Q: What does B3PW91 give for Zn2GeTe4 (I-42m)?
A: The calculated band gap is 1.73 eV.

Q: What does HSE give for In4N2PAs (I-4)?
A: The calculated band gap is 0.32 eV.

Task: estimate the TASK result for Al2NP (Pmn21) (+2% biaxial strain in the (001) plane, other dimensions held).
Answer: calculated band gap 1.34 eV

Task: estimate the LDA result for Mg2BaSeS2 (Immm).
Answer: calculated band gap 1.64 eV

Q: What does DD-r2SCANH give for Al2Se2Te (I41md) (at a pressure of 2 GPa)?
A: The calculated band gap is 3.73 eV.

Task: estimate the HSE result for AlMoTi4 (P4/mmm) (in the V4MoAl lattice).
Answer: calculated band gap 0.00 eV

Q: What does rev-vdW-DF2 give for B5P2As2Sb (Imm2)?
A: The calculated band gap is 0.59 eV.

Q: What does LDA give for ScInGa2N4 (R-3m) (+2.4% biaxial strain in the (0001) plane)?
A: The calculated band gap is 1.08 eV.

Task: estimate the HSE result for Zn2Co (P-3m1).
Answer: calculated band gap 0.00 eV

Task: estimate the DD-r2SCANH result for InCaNaF6 (P3).
Answer: calculated band gap 10.03 eV

Q: What does LMBJ give for MgCdZn2Se2S2 (C2) (-0.75% biaxial strain in the (001) plane)?
A: The calculated band gap is 3.14 eV.

Task: estimate the HSE result for hexagonal molybdenum phosphide (+1% (0001) biaxial strain).
Answer: calculated band gap 0.00 eV
Experimentally, unstrained MoP (P-6m2) has a band gap of 0 eV (a metal, no gap).

Task: estimate the HSE result for KNaMg2Si4O10F2 (C2/m) (-3% uniaxial strain along [100]).
Answer: calculated band gap 7.28 eV

Q: What does HSE give for Mg2Cd3SeTe4 (I-4m2) (at a pressure of 4 GPa)?
A: The calculated band gap is 2.17 eV.

Task: estimate the CAM-B3LYP+SOC result for Ti2In2O7 (C2/m) (-2% (001) biaxial strain).
Answer: calculated band gap 8.02 eV

Q: What does DD-r2SCANH give for Mg2Ca2Sr2AsP3 (Cm)?
A: The calculated band gap is 2.11 eV.